{"compound": "tetragonal tin monophosphide", "method": "r²SCAN", "atomic volume [Å³/atom]": 22}
{"compound": "Cd2P3Cl", "space_group": "#15", "method": "r²SCAN", "atomic volume [Å³/atom]": 23, "measured": "Cd2P3Cl (Cc): volume = 22.13 Å³/atom (diffraction)"}
{"compound": "La2Hf2O5Se2", "space_group": "#139", "method": "r²SCAN", "atomic volume [Å³/atom]": 19}
{"compound": "Sr4BiAsO", "space_group": "#107", "method": "r²SCAN+rVV10", "atomic volume [Å³/atom]": 29}
{"compound": "rhombohedral cesium germanium chloride", "method": "r²SCAN+rVV10", "atomic volume [Å³/atom]": 31}
{"compound": "CaCoOS", "space_group": "P63mc", "method": "r²SCAN", "atomic volume [Å³/atom]": 17}
{"compound": "Ba3LaS4", "space_group": "#13", "method": "r²SCAN+rVV10", "atomic volume [Å³/atom]": 30}
{"compound": "SrNb2O4", "space_group": "#57", "method": "r²SCAN", "atomic volume [Å³/atom]": 13}